DFT results

DFT (r2SCAN) run on hexagonal Mo1 Sn1 Te4 [P-6m2], Sn_i× defect, 24 atoms per supercell finished: DOS near E_F (about ±0.4 eV) = 0.335 states/eV per atom
optB88-vdW run on Mn2AlB2 MAB phase finished: DOS near E_F (about ±0.4 eV) = 0.583 states/eV per atom, spin polarization around the Fermi energy = 12.44 %, highest spin moment of any atom = 0.324 Bohr magnetons; vs lab value: ordered moment = 0.71 μB (for Mn, at 1.6 K, by neutron diffraction)
DFT (PBEsol) run on CaLaPt4 [F-43m], neutral Pt vacancy, 24-atom cell finished: DOS near E_F (about ±0.4 eV) = 0.586 states/eV per atom
LAK run on trigonal C3 Hf2 Mo2 Si1 [P3m1], P_C defect (site 1 of 6), 16.7% P doping finished: DOS near E_F (about ±0.4 eV) = 0.413 states/eV per atom
SCAN+rVV10 run on hexagonal Cu1 Mg1 P1 [P63/mmc], Ga_Mg defect, 12.5% Ga doping finished: DOS near E_F (about ±0.4 eV) = 0.152 states/eV per atom
OFR2 run on cubic Co2 Fe1 Si1 [Fm-3m], Zr_Co defect, on 1 of 16 sublattice sites finished: DOS near E_F (about ±0.4 eV) = 0.776 states/eV per atom, spin polarization around the Fermi energy = -50.15 %, net spin magnetization integrated over the cell = 41.73 Bohr magnetons, highest spin moment of any atom = 2.920 Bohr magnetons
DFT-LDA run on monoclinic Ir2 Y5 [C2/c] finished: DOS near E_F (about ±0.4 eV) = 1.004 states/eV per atom
DFT-LDA run on monoclinic Al1 Cu2 Ti1 [P2/m] finished: DOS near E_F (about ±0.4 eV) = 0.845 states/eV per atom
MS0 run on monoclinic N5 Ta1 W4 [Cm], O_i× defect, 30 atoms per supercell finished: DOS near E_F (about ±0.4 eV) = 0.367 states/eV per atom
vdW-DF-cx run on CaYSe2 [P4/mmm], S substituting for Se (next to 4 Ca and 2 Y), 25% S finished: DOS near E_F (about ±0.4 eV) = 0.305 states/eV per atom
hybrid DFT (HSE06) run on orthorhombic Ni3 Ru1 Si8 [Fmmm], In_Si defect, on 1 of 16 sublattice sites finished: DOS near E_F (about ±0.4 eV) = 0.192 states/eV per atom
SOGGA run on Ru4Rh5 [I4/mmm] finished: DOS near E_F (about ±0.4 eV) = 1.017 states/eV per atom
rVV10 run on TiSnSe2Te2 [P2/m] finished: DOS near E_F (about ±0.4 eV) = 0.562 states/eV per atom
DFT (r2SCAN) run on YPd4Al3 [R-3m] finished: DOS near E_F (about ±0.4 eV) = 0.384 states/eV per atom
DFT (PBEsol) run on tetragonal Hf4 N4 Nb1 [I4/m], Vac_Nb× defect, 36 atoms per supercell finished: DOS near E_F (about ±0.4 eV) = 0.306 states/eV per atom
DFT (r2SCAN) run on monoclinic Pd2 Sr1 Zn1 [C2/m], Vac_Pd× defect, 36 atoms per supercell finished: DOS near E_F (about ±0.4 eV) = 0.337 states/eV per atom
DFT (PBEsol) run on hexagonal Ga1 Mg1 Pd2 [P63/mmc], Ge_Ga defect, on 1 of 8 sublattice sites finished: DOS near E_F (about ±0.4 eV) = 0.399 states/eV per atom
hybrid DFT (HSE06) run on TaVRh6 [P4/mmm], Hf substituting for Ta, 1 in 4 finished: DOS near E_F (about ±0.4 eV) = 0.399 states/eV per atom
EV93 run on cubic Co4 Fe1 Ta1 [F-43m], Vac_Ta× defect, 24 atoms per supercell finished: DOS near E_F (about ±0.4 eV) = 1.120 states/eV per atom, spin polarization around the Fermi energy = -60.86 %, net spin magnetization integrated over the cell = 31.47 Bohr magnetons, highest spin moment of any atom = 2.800 Bohr magnetons
optB86b-vdW run on rhombohedral Al1 Hf2 N1 [R-3m], Al_i× defect, 28 atoms per supercell finished: DOS near E_F (about ±0.4 eV) = 0.427 states/eV per atom
HSE03 run on Rh5Ge7 [I4mm], neutral Ge vacancy (site 3 of 3), 36-atom cell (remark: doubtful: the average over energy may be far from the value at the Fermi level itself, and can even change the other way) finished: DOS near E_F (about ±0.4 eV) = 0.356 states/eV per atom
hybrid DFT (HSE06) run on orthorhombic Hf3 N4 Ta1 [Pmm2], Zr_Hf defect (site 2 of 3), on 1 of 12 sublattice sites finished: DOS near E_F (about ±0.4 eV) = 0.265 states/eV per atom
r²SCAN+rVV10 run on trigonal Cr3 N8 W5 [P3m1], C_N defect (site 1 of 8), 4.17% C doping finished: DOS near E_F (about ±0.4 eV) = 0.359 states/eV per atom, spin polarization around the Fermi energy = 15.01 %, net spin magnetization integrated over the cell = 17.74 Bohr magnetons, highest spin moment of any atom = 1.961 Bohr magnetons
optB88-vdW run on orthorhombic Ca2 Ge4 Pt3 Ta1 [C222], Sb_Ge defect (site 3 of 3), on 1 of 12 sublattice sites finished: DOS near E_F (about ±0.4 eV) = 0.435 states/eV per atom
hybrid DFT (HSE06) run on trigonal C1 Si6 Sn1 [P3m1], Sb_Sn defect, on 1 of 4 sublattice sites finished: DOS near E_F (about ±0.4 eV) = 0.092 states/eV per atom
DFT (r2SCAN) run on orthorhombic La1 Pt2 Sc1 Zr1 [F222] finished: DOS near E_F (about ±0.4 eV) = 0.794 states/eV per atom, polycrystalline shear modulus in the Voigt-Reuss-Hill approximation = 27.68 GPa, Young's modulus (Voigt–Reuss–Hill average) = 76.64 GPa, ν_H = 0.384, longitudinal sound speed in the polycrystalline material = 3.929 km/s, S-wave velocity of the polycrystalline material = 1.703 km/s
r²SCAN+D3(BJ) run on tetragonal Ge2 Mo5 V1 [P-4m2] finished: DOS near E_F (about ±0.4 eV) = 0.485 states/eV per atom
BEEF-vdW run on hexagonal Se2 Ta1 [P-6m2], Ga_Ta defect (site 3 of 3), on 1 of 12 sublattice sites finished: DOS near E_F (about ±0.4 eV) = 0.606 states/eV per atom
r²SCAN+rVV10 run on orthorhombic Mo3 Rh5 [Amm2], Vac_Rh× defect (site 2 of 3), 32 atoms per supercell finished: DOS near E_F (about ±0.4 eV) = 0.788 states/eV per atom
DFT (r2SCAN) run on hexagonal Ge1 Nb1 Ti1 [P-62m], Vac_Ge× defect (9-fold site), 27 atoms per supercell finished: DOS near E_F (about ±0.4 eV) = 0.575 states/eV per atom
DFT (r2SCAN) run on monoclinic Ge1 Si3 Sn1 [C2/m] finished: DOS near E_F (about ±0.4 eV) = 0.059 states/eV per atom
DFT (PBEsol) run on rhombohedral Co1 Fe6 Pd1 [R-3m] finished: DOS near E_F (about ±0.4 eV) = 0.835 states/eV per atom, spin polarization around the Fermi energy = -34.55 %, highest spin moment of any atom = 2.790 Bohr magnetons